At the r2SCAN meta-GGA level, La12Ni23Rh36Bi intermetallic (P-6m2, hexagonal) shows a shear modulus G of 69 GPa and an elastic modulus (E) of 184 GPa.
At the r2SCAN meta-GGA level, Y2Cu5Al5 intermetallic (Pmmm, orthorhombic) shows a shear modulus G of 76 GPa and an elastic modulus (E) of 185 GPa.
At the r2SCAN meta-GGA level, the copper magnesium oxide Cu2MgO4 (I4_1/a, tetragonal) shows a shear modulus G of 71 GPa and an elastic modulus (E) of 184 GPa.
At the r2SCAN meta-GGA level, the niobium nickel boride NbNi2B2 (Pmmn, orthorhombic) shows a shear modulus G of 126 GPa and an elastic modulus (E) of 321 GPa.
According to r2SCAN meta-GGA, Li5Hg6Ga intermetallic (Cmmm, orthorhombic) has a shear modulus G of 15 GPa and an elastic modulus (E) of 40 GPa.
At the r2SCAN+rVV10 level, Ba2ZnTeO6 (Fm-3m) shows a shear modulus G of 65 GPa and an elastic modulus (E) of 169 GPa.
At the r2SCAN meta-GGA level, the tin niobium oxide SnNbO4 (C2/c, monoclinic) shows a shear modulus G of 63 GPa and an elastic modulus (E) of 159 GPa.
According to DFT-LDA, B2 PdBe (Pm-3m, cubic) has a shear modulus G of 39 GPa and an elastic modulus (E) of 110 GPa.
According to r2SCAN+U, Ca3Ni4Cr(SO4)8 (P-1) has a shear modulus G of 40 GPa and an elastic modulus (E) of 102 GPa.
At the r2SCAN+U level, FePO4 (Pbca) shows a shear modulus G of 13 GPa and an elastic modulus (E) of 24 GPa.
At the r2SCAN+rVV10 level, SrAc5Te8 (I-4) shows a shear modulus G of 24 GPa and an elastic modulus (E) of 63 GPa.
According to r2SCAN meta-GGA, V6CoIr intermetallic (Pm-3, cubic) has a shear modulus G of 122 GPa and an elastic modulus (E) of 312 GPa.
According to r2SCAN meta-GGA, Ta24W7Ga intermetallic (Fm-3m, cubic) has a shear modulus G of 68 GPa and an elastic modulus (E) of 185 GPa.
According to r2SCAN meta-GGA, ThCu3 intermetallic (Cmcm, orthorhombic) has a shear modulus G of 33 GPa and an elastic modulus (E) of 91 GPa.
According to DFT (PBEsol), CuIn3Sb2Te2 (P-4m2) has a shear modulus G of 20 GPa and an elastic modulus (E) of 53 GPa.
According to r2SCAN meta-GGA, Cu2MgSiSe2S2 (C2) has a shear modulus G of 29 GPa and an elastic modulus (E) of 77 GPa.
At the r2SCAN meta-GGA level, Pd5Au5In2 (C2/m) shows a shear modulus G of 36 GPa and an elastic modulus (E) of 99 GPa.
According to r2SCAN+rVV10, CdZn2S3 (Cc) has a shear modulus G of 27 GPa and an elastic modulus (E) of 73 GPa.
At the r2SCAN+U level, SrFe2O(PO4)2 (Pnma, orthorhombic) shows a shear modulus G of 39 GPa and an elastic modulus (E) of 103 GPa.
At the r2SCAN meta-GGA level, the silver copper aluminum oxide AgCuAl2O4 (P-6m2, hexagonal) shows a shear modulus G of 72 GPa and an elastic modulus (E) of 190 GPa.
According to r2SCAN+rVV10, BaCu2Al3 intermetallic (Cmcm, orthorhombic) has a shear modulus G of 55 GPa and an elastic modulus (E) of 134 GPa.
According to r2SCAN meta-GGA, the cesium magnesium telluride Cs2MgTe2 (Ibam, orthorhombic) has a shear modulus G of 6 GPa and an elastic modulus (E) of 15 GPa.
At the r2SCAN+rVV10 level, gamma′-Ni3Al (Pm-3m, cubic) shows a shear modulus G of 105 GPa and an elastic modulus (E) of 269 GPa. As measured, it has a shear modulus of 77.3 GPa (L1_2) and a Young's modulus of 203.1 GPa (cubic L12, ceramic, 300 K).
According to r2SCAN+rVV10, InSb2Se3 (P-3m1, trigonal) has a shear modulus G of 11 GPa and an elastic modulus (E) of 30 GPa.
According to r2SCAN meta-GGA, Rh3Zn5 intermetallic (Cmmm, orthorhombic) has a shear modulus G of 46 GPa and an elastic modulus (E) of 127 GPa.
According to r2SCAN meta-GGA, orthorhombic Cu2CdGeS4 has a shear modulus G of 30 GPa and an elastic modulus (E) of 79 GPa.
According to r2SCAN+U, the vanadium molybdenum oxide VMo2O6 (Pmn2_1, orthorhombic) has a shear modulus G of 98 GPa and an elastic modulus (E) of 259 GPa.
At the r2SCAN meta-GGA level, cubic Ti2C shows a shear modulus G of 80 GPa and an elastic modulus (E) of 203 GPa.
At the r2SCAN+U level, crednerite CuMnO2 shows a shear modulus G of 46 GPa and an elastic modulus (E) of 122 GPa.
According to r2SCAN meta-GGA, SrMgP2O7 (P2_1/c, monoclinic) has a shear modulus G of 43 GPa and an elastic modulus (E) of 106 GPa.
According to r2SCAN meta-GGA, PrPd3Zn2 (P6/mmm) has a shear modulus G of 53 GPa and an elastic modulus (E) of 139 GPa.
At the r2SCAN meta-GGA level, the strontium copper ruthenium fluoride Sr7CuRu8F48 (P1, triclinic) shows a shear modulus G of 18 GPa and an elastic modulus (E) of 47 GPa.